Computed values

ScAl7N8 (space group Pm)
functional: PBE
static k value: 9.5

AgFeS<sub>2</sub>O<sub>8</sub> (space group C2/m)
functional: PBEsol
atomic volume: 12.8 Å³/atom

BaI2 (space group Pnma)
functional: PBE
atomic volume: 45.3 Å³/atom
measured: volume 42.18 Å³/atom (diffraction)

InGa<sub>2</sub>As<sub>3</sub> (space group Imm2)
functional: GFN1-xTB (tight binding)
shear modulus (VRH average): 24.58 GPa
Young's modulus (Voigt–Reuss–Hill average): 64.94 GPa
Poisson's ratio (Voigt–Reuss–Hill average): 0.321
hardness (Vickers, empirical estimate): 3.712 GPa
v<sub>L</sub> (polycrystal): 4.142 km/s
transverse wave speed c<sub>T</sub> in a polycrystalline solid: 2.127 km/s

Pb<sub>4</sub>SSe<sub>2</sub>Te (space group Pmm2), (001)-plane biaxial strain: -4.5%
functional: GLLB-SC
calculated band gap E<sub>g</sub>: 1.34 eV

Sr<sub>2</sub>GaSbO<sub>6</sub> (space group P4/mbm)
functional: vdW-DF-cx
remark: doubtful: it includes the strain energy of another functional's geometry
energy difference ΔE with respect to the I4/m ordered configuration: 17.08 meV atom⁻¹

InAlO<sub>3</sub> (space group R32)
functional: LDA
remark: doubtful: it includes the strain energy of another functional's geometry
formation energy: -2.54 eV/atom

3R-tantalum disulfide
functional: PBE+D3(BJ)
compression modulus: 58 GPa

SnSi7 (space group R3), at 1.5 GPa
functional: GFN1-xTB (tight binding)
atomic volume: 20.2 Å³/atom

ScPb2TaO6 (space group Amm2), +1% biaxial strain in the (001) plane
functional: r²SCAN
strain energy: 2.331 meV atom⁻¹
direction-averaged in-plane stress σ<sub>ip</sub> (positive for tension): 2.666 GPa

WMo<sub>2</sub>TiSe<sub>8</sub> (space group P-6m2)
functional: PBEsol
mean density of states in a window of roughly ±0.4 eV centred on E<sub>F</sub>: 0.194 states/eV per atom

titanium orthosilicate (space group P4<sub>1</sub>22)
functional: HSE06+D3(BJ)
remark: doubtful: it includes the strain energy of another functional's geometry
energy difference ΔE with respect to the F-43m ordered configuration: 15.77 meV atom⁻¹